Simulation summary

Task: estimate the SevenNet-0 (machine-learned potential) result for ScInYN3 (P3m1).
Answer: softest optical mode frequency at q = 0 (negative if unstable) 101.5 cm-1

Q: What does DFT-r2SCAN give for hexagonal titanium diboride ((0001) biaxial strain, ε = -3%)?
A: The ρph(300 K) in the ab plane is 4.705 micro-ohm cm, the phonon resistivity ρph parallel to c at T = 300 K is 5.652 micro-ohm cm, the electron-phonon interaction constant lambda is 0.103 and the 300 K electron mean free path is 47.11 nm.
When unstrained TiB2 (C32 hexagonal, P6/mmm) is measured, the resistivity is 9 μΩ cm. When unstrained TiB2 (P6/mmm) is measured, the resistivity is 6.5 μΩ cm (single crystal, along c, 293 K).

Q: What does DFT-PBEsol give for CsS2 (I4/mmm)?
A: The near-Fermi-level density of states (DOS, window half-width ≈ 0.2 eV) is 1.278 states/eV per atom, the average Fermi velocity is 2.272 10⁵ m/s, the orientationally averaged unscreened plasma frequency is 2.584 eV, the in-plane Drude plasma frequency is 1.820 eV, the Drude plasma energy ħω_p along the c axis is 3.662 eV and the ⟨ρλ⟩ (orientational average) is 19.45 10⁻¹⁶ Ω m².

Q: What does DFT-PBEsol give for GeC (R-3m)?
A: The unit-cell parameter a is 3.229 Å, the c-axis lattice parameter is 16.39 Å, the calculated density is 5.695 g/cm3, the average nearest-neighbour interatomic distance is 1.779 Å, the shortest Ge–neighbor distance in the first coordination shell is 2.001 Å and the maximum distance from Ge to its first-shell neighbors is 2.001 Å.

Task: estimate the PET-OMat-S (machine-learned potential) result for Cd2HgSeTe2 (I-4m2).
Answer: formation energy from the elements -0.4 eV/atom

Task: estimate the DFT-r2SCAN result for Nb2C (P-3m1).
Answer: electron-phonon resistivity at 300 K 23 micro-ohm cm
When Nb2C (hcp, P63/mmc) is measured, the resistivity is 65 μΩ cm (298 K).

Task: estimate the DFT-PBEsol result for YPbS2 (P4/mmm).
Answer: near-Fermi-level density of states (DOS, window half-width ≈ 0.4 eV) 0.436 states/eV per atom, highest phonon frequency at q = 0 for the cell used in the calculation 208.8 cm-1 and formation energy referenced to the Fm-3m phases of YS and PbS 143.9 meV per atom

Q: What does DFT-PBEsol give for C15 lanthanum dialuminide?
A: The near-Fermi-level density of states (DOS, window half-width ≈ 0.2 eV) is 0.642 states/eV per atom, the Voigt–Reuss–Hill shear modulus is 48.63 GPa, the VRH Young's modulus is 119.0 GPa, the C11 is 146.5 GPa, the C12 is 34.36 GPa and the C44 is 44.21 GPa.
Experiment gives LaAl2 (Fd-3m) a C11 of 144 GPa.

Task: estimate the DFT-r2SCAN result for NiCoSi2 (P4/mmm).
Answer: near-Fermi-level density of states (DOS, window half-width ≈ 0.2 eV) 0.471 states/eV per atom, average Fermi velocity 4.143 10⁵ m/s, orientationally averaged unscreened plasma frequency 5.349 eV, in-plane Drude plasma frequency 5.496 eV, Drude plasma energy ħω_p along the c axis 5.041 eV and ⟨ρλ⟩ (orientational average) 9.338 10⁻¹⁶ Ω m²

Q: What does PET-OMat-S (machine-learned potential) give for antifluorite sodium telluride ((001) biaxial strain, ε = -1.6%)?
A: The volume per atom is 32 Å³/atom.
In the lab, unstrained Na2Te (Fm-3m) shows a volume of 32.42 Å³/atom (diffraction).

Q: What does PET-OMat-S (machine-learned potential) give for cadmoselite (cadmium selenide) ((0001) biaxial strain, ε = -1%)?
A: The direction-averaged lattice contribution to the thermal conductivity at 300 K is 8.250 W/(m K), the κph(300 K) perpendicular to the c axis is 7.546 W/(m K), the c-axis lattice thermal conductivity at 300 K is 9.657 W/(m K) and the κl,avg (300 K, no isotope scattering) is 8.441 W/(m K).
In the lab, unstrained CdSe (P63mc) shows a thermal conductivity of 9 W/(m K) (295 K). In the lab, unstrained CdSe (hexagonal, P63mc) shows a thermal conductivity of 6.9 W/(m K) (single crystal, along c). In the lab, unstrained CdSe (hexagonal, point group 6mm, P63mc) shows a thermal conductivity of 6.2 W/(m K) (single crystal, in the basal plane, 293 K).

Task: estimate the MACE-MPA-0 (machine-learned potential) result for HfSiC2 (R3m) (remark: doubtful: the cell is unstable against strain in DFT).
Answer: C11 175.7 GPa, C12 139.4 GPa, C13 104.5 GPa, C33 287.9 GPa and C44 -9.81 GPa

Task: estimate the GLLB-SC result for indium fluoride (R-3c) (remark: doubtful).
Answer: hole effective mass (harmonic mean over directions) 2.838 m0

Q: What does DFT-PBE give for rutile SnO2 (P42/mnm) (-0.5% biaxial strain in the (001) plane)?
A: The calculated band gap is 0.8 eV.
In the lab, unstrained SnO2 (rutile, P42/mnm) shows a band gap of 3.62 eV (298 K).

Task: estimate the PET-MAD-S 1.6 (machine-learned potential) result for MgZn3Se4 (I-42m).
Answer: softest optical mode frequency at q = 0 (negative if unstable) 76.72 cm-1, direction-averaged lattice contribution to the thermal conductivity at 300 K 14.60 W/(m K), κph(300 K) perpendicular to the c axis 14.88 W/(m K), c-axis lattice thermal conductivity at 300 K 14.02 W/(m K) and κl,avg (300 K, no isotope scattering) 15.40 W/(m K)

Q: What does DFT-PBEsol give for InPd (P-6m2)?
A: The softest optical mode frequency at q = 0 (negative if unstable) is 120.5 cm-1.

Task: estimate the PET-OMAD-S (machine-learned potential) result for beta-magnesium silicide (uniaxial ε_[111] = +3%, ε⊥ = 0).
Answer: strain-induced change in total energy 6.021 meV per atom and axial stress under uniaxial loading (tensile positive) 2.956 GPa

Q: What does DFT-r2SCAN give for rutile ruthenium dioxide ((001) biaxial strain, ε = +1%)?
A: The near-Fermi-level density of states (DOS, window half-width ≈ 0.2 eV) is 0.512 states/eV per atom, the strain-induced change in total energy is 2.896 meV per atom and the average in-plane stress (σxx + σyy)/2 (tensile > 0) is 4.262 GPa.

Task: estimate the HSE06@PBE result for zinc silicon nitride (P3m1) ((0001) biaxial strain, ε = -2%).
Answer: calculated minimum direct band gap 2.378 eV

Q: What does DFT-PBEsol give for rubidium azide (R-3m)?
A: The bulk elastic modulus is 16 GPa.
In experiments on RbN3 (I4/mcm), the bulk modulus is 18.4 GPa (295 K, in-situ high-pressure X-ray diffraction).

Q: What does WC give for Al3AsSb2 (P3m1) (uniaxial ε_[0001] = +3%, ε⊥ = 0) (remark: doubtful: the gap is so narrow that the bands may be inverted)?
A: The hole effective mass (harmonic mean over directions) is 0.158 m0.

Task: estimate the DFT-PBEsol result for TaCuNiAl (P4mm) (remark: without LO-TO splitting).
Answer: top zone-centre optical mode 309 cm-1

Q: What does DFT-r2SCAN give for AgCuSn2 (P-3m1)?
A: The formation energy from the elements is 0.0 eV/atom.

Q: What does HSEsol give for hexagonal lithium peroxide (under 3 GPa pressure)?
A: The calculated band gap is 4.4 eV.
Experiment gives LiO (P63/mmc) at ambient pressure an optical gap of 3.0 eV (powder, 295 K, UV/Vis diffuse reflectance).